Computed values

* K5H4Cl [#166]: PET-MAD-S 1.6 (machine-learned potential) bulk modulus B 15 GPa
* Co2Cu5Ni5 [#12], +1.5% equibiaxial strain in (001), other strain components zero: PBEsol (remark: doubtful: the average over energy may be far from the value at the Fermi level itself, and can even change the other way) DOS near E_F (about ±0.4 eV) 1.125 states/eV per atom
* cubic antiperovskite Ba3SnO, +3% [001] uniaxial strain, lateral dimensions fixed: r2SCAN (remark: doubtful: differences from other cells or methods may come from unequal k-meshes, smearings or other settings) min. optical phonon freq. at Γ (imag. as negative) 39.04 cm-1
* TaW3 [Immm], -1.5% biaxial strain in the (100) plane: PET-OMAD-S (machine-learned potential) volume per atom 15.9 A^3/atom
* Zr3Rh2Ga4 [#174], at 16 GPa: PBEsol DOS near E_F (about ±0.2 eV) 0.282 states/eV per atom
* FeIr2Al3 [#123]: AM05 magnetic moment 0.02 Bohr magnetons per atom
* Ta2Co2GeSi [Pmc21]: r2SCAN mass density 11.98 g/cm^3, mean nearest-neighbor separation 2.398 Å, unit-cell edge length a 3.670 Å, cell length b 7.038 Å, lattice constant c 6.228 Å, average distance from the Co site to its 4 nearest neighbors 2.328 Å
* ordered RuSi0.5Ge0.5 [#4]: PET-OMat-S (machine-learned potential) Voigt–Reuss–Hill shear modulus 78.04 GPa, VRH Young's modulus 204.3 GPa, Poisson's ratio (Voigt–Reuss–Hill average) 0.309, polycrystalline P-wave velocity 5.600 km s⁻¹, polycrystalline transverse sound velocity 2.943 km s⁻¹, θ_D from the mean sound velocity 407.0 K
* Lu2O3 [#63], ε_biax = -1% in the (010) plane: PET-MAD-S 1.6+D3(BJ) (machine-learned potential) strain energy E_s 2.297 meV per atom, average in-plane stress (σ_xx + σ_yy)/2 (tensile > 0) -3.178 GPa
* In3Al3P4As2 [#156], +3% equibiaxial strain in (0001), other strain components zero: PBEsol calculated smallest valence-to-conduction band gap at the same k-point 0.714 eV
* HfPd2In [P4/mmm]: LDA DOS near E_F (about ±0.2 eV) 0.505 states/eV per atom, avg. Fermi velocity v_F 4.068 10⁵ m/s
* Mg3LuSc2N3O3 [#12]: r2SCAN+D3(BJ) calculated band gap 1.12 eV
* CaRuO4 [#141], ε_biax = -1% in the (001) plane: HSE06 calculated smallest valence-to-conduction band gap at the same k-point 2.534 eV, highest spin moment of any atom 0.793 Bohr magnetons
* BaZrN2 [#166]: HSE06 Voigt–Reuss–Hill shear modulus 97.45 GPa, VRH Young's modulus 240.9 GPa, C11 284.9 GPa, C12 83.43 GPa, C13 66.76 GPa, C33 372.3 GPa
* YGaO3 [#99]: vdW-DF (remark: doubtful) orientationally averaged effective hole mass (harmonic average) 1.013 mₑ
* Li9BiSb2 [#71]: r2SCAN orientationally averaged effective hole mass (harmonic average) 0.276 mₑ
* Hg2PoTe [#123], uniaxial [110] strain of +1%: r2SCAN+SOC DOS near E_F (about ±0.2 eV) 0.563 states/eV per atom, avg. Fermi velocity v_F 6.815 10⁵ m/s, strain energy E_s 0.612 meV per atom, longitudinal stress in uniaxial tension (+) or compression (−) 0.618 GPa
* ZrHf2Al4 [#139]: rSCAN DOS near E_F (about ±0.2 eV) 0.541 states/eV per atom
* cubic In2Ge2O7, uniaxial [110] strain of +1.2%: PET-OMat-S (machine-learned potential) volume per atom 11.0 A^3/atom [experiment: unstrained In2Ge2O7 (C2/m): volume = 12.54 Å³/atom (diffraction)]
* HfV3O6 [#148], ε_biax = -2.4% in the (0001) plane: HSE06 relative change in the (0001) interplanar spacing 1.905 %
* CuAu-I-type PtMn, +3% equibiaxial strain in (100), other strain components zero: HSE03 calculated band gap 0.00 eV [experiment: unstrained PtMn (P4/mmm): band gap = 0 eV (metallic, no gap)]
* ZnTl3AsSe4 [#1], ε_biax = +0.5% in the (001) plane: HSE06 volume per atom 29.6 A^3/atom
* InMgSb [#160], ε_biax = -1.2% in the (0001) plane: r2SCAN volume per atom 27.4 A^3/atom
* LaCuSb [P63/mmc]: r2SCAN+SOC DOS near E_F (about ±0.4 eV) 0.167 states/eV per atom
* 4H-Ge [#194], [0001], [11-20] shear strain component = +3%: PBEsol strain energy E_s 2.482 meV per atom, τ 1.171 GPa
* CaAg6Ge2 [#123], at the lattice parameters of CaAg6Sn2: PBEsol calculated band gap 0.00 eV
* Sr4CrFeO6 [#12], uniaxial [001] strain of +0.8%: MACE-MPA-0 (machine-learned potential) volume per atom 15.7 A^3/atom
* Ga3VO7 [R3m]: SCAN+rVV10 (remark: doubtful: it includes the strain energy of another functional's geometry) formation energy per atom -2.25 eV atom⁻¹
* LaMnTiPb2 [I-4m2]: MACE-MPA-0 (machine-learned potential) (remark: not the ground state) Voigt–Reuss–Hill shear modulus 15.33 GPa, VRH Young's modulus 42.36 GPa, C11 66.71 GPa, C12 53.61 GPa, C13 53.71 GPa, C33 84.74 GPa
* BaSrCl4 [P4/mmm]: PBEsol+D3 (remark: doubtful) average electron effective mass 0.71 mₑ
* TiRh [#123]: rSCAN (remark: doubtful: the average over energy may be far from the value at the Fermi level itself, and can even change the other way) DOS near E_F (about ±0.2 eV) 1.199 states/eV per atom
* CoPd3Ni [#8]: MACE-MPA-0 (machine-learned potential) min. optical phonon freq. at Γ (imag. as negative) 119.5 cm-1